## Th$_4$SbTe$_3$ (Im$\bar{3}$m, cubic)
r2SCAN results
fraction of incident solar radiation absorbed by a flat surface: 52 %
−ε$_1$/ε$_2$ at 800 nm: 0.13
reflectivity at 800 nm: 52 %
luminous transmittance in daylight (10 nm film): 36 %
polarization-dependent reflectance difference (800 nm): 0 points
ratio of the two largest principal plasma energies (smaller/larger): 1

## rubidium manganese telluride (RbMnTe$_2$) (I$\bar{4}$m2, tetragonal)
r2SCAN, from the Fermi surface results
mean plasma energy ħω_p: 2.18 eV

## cubic rubidium magnesium hydride, carriers: holes
PBEsol, with HSE06's band energies results
full-matrix-element hole mobility along the axis where it is largest: 260 cm² V⁻¹ s⁻¹
hole weighted mobility μ$_w$ (mobility × DOS mass^(3/2)): 520 cm² V⁻¹ s⁻¹
momentum relaxation time τ$_m$ for holes: 100 fs
relative contribution of acoustic phonons to the hole resistivity: 20 %
HSE06 valence-band density-of-states mass: 1.59 mₑ

## Sr2ZnWO6 (I4/m)
r2SCAN results
average volume per atom: 12.5 Å^3/atom
observed: Sr2ZnWO6 (Fm-3m): volume 12.59 Å³/atom (diffraction)

## 2H-molybdenum diselenide
derived from perturbation theory for the dielectric response (r2SCAN) results
maximum principal refractive index n$_{max}$: 3.99
average Born effective charge of Mo: -1.28 e

## TlP$_2$ON$_3$ (Ima2, orthorhombic)
r2SCAN results
D$_{calc}$: 5.69 g/cm3
E$_{hull}$ (compound itself excluded from the hull): 16 meV per atom
cohesive energy (E$_{coh}$): 4.53 eV atom⁻¹

## calcium osmium arsenide (CaOs$_2$As$_2$) (I4/mmm, tetragonal)
r2SCAN results
magnetic moment per atom: 0.00 μ_B/atom

## RbSrCO$_3$F (P$\bar{6}$m2, hexagonal)
r2SCAN results
ε$_s$: 6.9

## magnesium gallium telluride (MgGa$_2$Te$_4$) (P$\bar{4}$2m, tetragonal)
HSE06 results
theoretical E$_g$: 1.48 eV

## beryllium indium gallium selenide (BeInGaSe$_4$) (I$\bar{4}$, tetragonal)
TASK results
theoretical direct–fundamental bandgap difference (TASK): 0.00 eV

## LaAgCdAs2 (P3m1), gap: HSE06, wavelength: 2000, thickness: 500
an independent-particle absorption spectrum (r2SCAN+rVV10, shifted to HSE06's gap) results
theoretical absorption onset relative to the band gap: 0.14 eV
polarization-dependent absorption edge shift: 0.37 eV
linear absorption coefficient at a wavelength of 2000 nm: 0.00 per μm
photovoltaic efficiency limit for an absorber thickness of 500 nm: 28.3 %
index of refraction at 2000 nm: 3.85
refractive-index anisotropy at 2000 nm: 0.080

## Zr$_3$Fe$_8$Sn intermetallic (P$\bar{4}$m2, tetragonal)
r2SCAN results
ΔH$_f$: -0.19 eV atom⁻¹

## LuAgPb intermetallic (P6$_3$mc, hexagonal)
isotropic Eliashberg theory in PBEsol results
T$_c$ (isotropic Migdal–Eliashberg): 0.0 K

## cesium thallium bismuth fluoride (Cs$_2$TlBiF$_6$) (I4/m, tetragonal)
the Bethe-Salpeter equation (on r2SCAN's bands) results
E$_b$^BSE (lowest singlet exciton): 0.664 eV
splitting between the lowest singlet and the lowest bright exciton: 0.000 meV
first bright exciton's total oscillator strength: 1.93 per nm³
first bright exciton's oscillator strength in its most strongly absorbed polarisation: 5.8 per nm³
exciton singlet–triplet splitting: 528.6 meV

## dysprosium chromium boride (DyCrB$_4$) (Pbam, orthorhombic)
r2SCAN results
remark: 4f levels left out
theoretical E$_g$: 0.00 eV

## dilithium tetraborate (I4$_1$cd, tetragonal)
r2SCAN results
ΔH$_f$: -2.59 eV atom⁻¹
observed: formation enthalpy -804 kcal/mol, or -2.68 eV/atom (298 K)

## scandium magnesium nitride (Sc$_3$MgN) (Pm$\bar{3}$m, cubic)
r2SCAN+rVV10 results
magnetic moment per atom: 0.00 μ_B/atom

## gadolinium nickel boride (GdNi$_4$B$_4$) (P4$_2$/n, tetragonal)
r2SCAN results
remark: the magnetic order is undecided
magnetic moment per atom: 0.80 μ_B/atom

## Sc$_2$IrIn intermetallic (P4/mmm, tetragonal)
r2SCAN results
average volume per atom: 19.6 Å^3/atom

## Sr$_3$OI$_4$ (P$\bar{1}$, triclinic)
r2SCAN+rVV10 results
theoretical E$_g$: 3.91 eV

## ZnIn2Te4 (I-4)
the Wannier-Mott model (on r2SCAN's masses and permittivity) results
Wannier-Mott exciton radius: 51.1 Å
Wannier-Mott exciton binding energy: 0.017 eV

## Heusler InCu$_2$Y (Fm$\bar{3}$m, cubic)
phonons alone in PBEsol, at 300 K results
electron mean free path at room temperature: 9.4 nm

## cesium cadmium arsenide (Cs$_2$Cd$_6$As$_5$) (R3m, rhombohedral)
r2SCAN results
theoretical E$_g$: 0.00 eV

## cuprous telluride (P$\bar{3}$m1, trigonal)
r2SCAN+rVV10 results
average volume per atom: 18.7 Å^3/atom

## TaNaKr$_2$F$_6$ (Fm$\bar{3}$m, cubic)
r2SCAN+rVV10 results
D$_{calc}$: 4.58 g/cm3
E$_{hull}$ (compound itself excluded from the hull): 52 meV per atom
cohesive energy (E$_{coh}$): 4.24 eV atom⁻¹

## Cs2RbInF6 (Fm-3m, No. 225)
r2SCAN results
remark: without LO-TO splitting
highest-frequency Γ mode without LO–TO splitting: 507 cm-1

## Sr2MgH6 (P-3m1)
r2SCAN+rVV10 results
D$_{calc}$: 3.18 g/cm3
E$_{hull}$ (compound itself excluded from the hull): -1 meV per atom
cohesive energy (E$_{coh}$): 2.76 eV atom⁻¹

## magnesium copper aluminum silicide (Mg$_3$CuAl$_3$Si$_2$) (P$\bar{6}$2m, hexagonal)
PBEsol results
minimum eigenvalue of the electron-phonon resistivity tensor ρ$_e$-ph at room temperature: 13.53 μΩ-cm
ρ$_{max}$/ρ$_{min}$ over crystal directions: 1.31
phonon-limited electrical resistivity at 77 K from the Ziman formula: 1.74 μΩ-cm
relative temperature coefficient of the electron-phonon resistivity, d(ln ρ)/dT, at room temperature: 0.39 % per K
Drude relaxation time at room temperature: 12.3 fs
PBEsol plasma energy: 4.97 eV

## NbTlOCl$_4$ (C2, monoclinic)
r2SCAN+rVV10 results
electron effective mass m*: 1.36 mₑ

## NiAs-type aluminum arsenide (P6$_3$/mmc, hexagonal)
r2SCAN results
average volume per atom: 18.1 Å^3/atom
observed: AlAs (F-43m): volume 22.67 Å³/atom (diffraction)

## Y3AsS2 (R-3m)
r2SCAN, for the best-conducting or the mean polarisation results
remark: above a zero of ε1 at 2.01 eV that is too damped to count
lowest plasmon energy ħω_p (highest-conductivity or averaged polarization): 16.93 eV

## rubidium zinc aluminum phosphide (RbZnAlP$_2$) (Pnma, orthorhombic)
r2SCAN results
D$_{calc}$: 3.66 g/cm3
E$_{hull}$ (compound itself excluded from the hull): 72 meV per atom
cohesive energy (E$_{coh}$): 3.09 eV atom⁻¹